Computed values

| Crystal | Symmetry | System | Method | Remark | Result | measured |
|---|---|---|---|---|---|---|
| AlZn3 | No. 139 | - | DFT-PBEsol | without LO-TO splitting | maximum zone-center phonon frequency (no LO-TO splitting) 241 cm⁻¹ | - |
| NaB2NbO6 | No. 148 | - | r2SCAN+D3(BJ)-ATM | - | lowest optical phonon frequency at Γ (imaginary shown as negative) 165.9 cm⁻¹; average high-frequency dielectric constant 3.590; n_avg (long-wavelength limit, mean over directions) 1.895; birefringence (ne − no) -0.308 | - |
| PdRu5Si4 | No. 123 | - | DFT-r2SCAN | - | formation energy -0.49 eV atom⁻¹ | - |
| Hg3Cd2S3Se2 | No. 44 | +2.4% (001) biaxial strain, out-of-plane dimension fixed | DFT-r2SCAN | without LO-TO splitting | maximum zone-center phonon frequency (no LO-TO splitting) 246 cm⁻¹ | - |
| Sr2Si3GeO10 | No. 2 | - | DFT-PBEsol | - | VRH shear modulus G 72.76 GPa; Hill-averaged Young's modulus 183.1 GPa; Poisson's ratio (Voigt–Reuss–Hill average) 0.259; polycrystalline longitudinal sound velocity 6.920 km s⁻¹; vt (polycrystal) 3.949 km s⁻¹ | - |
| CuKO | No. 139 | - | DFT-PBEsol | - | atomic volume 19.4 Å^3/atom | volume 19.82 Å³/atom (diffraction) |
| Fr5HF4 | I4/m | - | LAK | doubtful: it includes the strain energy of another functional's geometry | formation energy -2.31 eV atom⁻¹ | - |
| SiS2 | No. 154 | 4.5 GPa | HISS | - | atomic volume 19.4 Å^3/atom | SiS2 (I-42d) at ambient pressure: volume 21.34 Å³/atom (diffraction) |
| Al6Cu3ScHf2 | No. 12 | - | DFT-r2SCAN | - | N(E) within ~0.4 eV of EF 0.373 states/eV per atom; maximum zone-centre vibrational frequency of the computational cell 392.8 cm⁻¹; formation energy referenced to the P4/mmm phases of HfCuAl2 and ScCuAl2 -3.013 meV per atom | - |
| PtMn2Ge | No. 123 | - | r2SCAN+rVV10 | - | formation energy -0.40 eV atom⁻¹ | - |
| AgYSrSSe2 | No. 63 | - | DFT-r2SCAN | - | directionally averaged hole effective mass (harmonic mean) 0.526 m₀ | - |
| BiIn3Te6 | R3m | - | DFT (LDA) | - | N(E) within ~0.2 eV of EF 0.324 states/eV per atom | - |
| Bi2Sc3S | No. 71 | - | PET-OMAD-S (machine-learned potential) | - | K0 72 GPa | - |
| CoIrMoW | No. 47 | (001) plane strained biaxially by +2.4% | DFT (LDA) | - | lowest optical phonon frequency at Γ (imaginary shown as negative) 117.5 cm⁻¹ | - |
| Ca4PSbBr2 | No. 10 | - | DFT-r2SCAN | - | crystal density 3.314 g/cm³; ⟨dNN⟩ 2.981 Å; lattice constant a 7.535 Å; b 4.380 Å; lattice parameter c 7.637 Å; conventional unit cell angle β 109.9 ° | - |
| SnBrI3 | No. 4 | 4 GPa | rVV10 | - | lowest optical phonon frequency at Γ (imaginary shown as negative) 11.42 cm⁻¹ | - |
| CaAg4As2 | No. 166 | - | DFT (LDA) | - | N(E) within ~0.2 eV of EF 0.128 states/eV per atom | - |
| scheelite-type LuVO4 | I41/a | -0.5% biaxial strain in the (110) plane | PET-MAD-S 1.6 (machine-learned potential) | - | atomic volume 11.2 Å^3/atom | unstrained LuVO4 (I41/amd): volume 12.80 Å³/atom (298 K, diffraction) |
| NbS2H | R3m | - | r2SCAN+D3(BJ) | - | directionally averaged hole effective mass (harmonic mean) 0.932 m₀ | - |
| NiZnAl | Pmmm | - | DFT-HSE06 | - | formation energy -0.35 eV atom⁻¹ | - |
| ordered Zr0.5Ti0.5Te2 | No. 10 | under uniaxial strain of -3% in the [001] direction | rVV10 | - | lowest optical phonon frequency at Γ (imaginary shown as negative) 75.42 cm⁻¹ | - |
| ZnSiN2 | P3m1 | - | mTASK | - | computed minimum direct band gap 1.879 eV | - |
| TlLa2MgN | No. 123 | - | AM05 | - | atomic volume 23.6 Å^3/atom | - |
| PtSrGe3 | No. 42 | - | DFT-r2SCAN | - | atomic volume 20.6 Å^3/atom | - |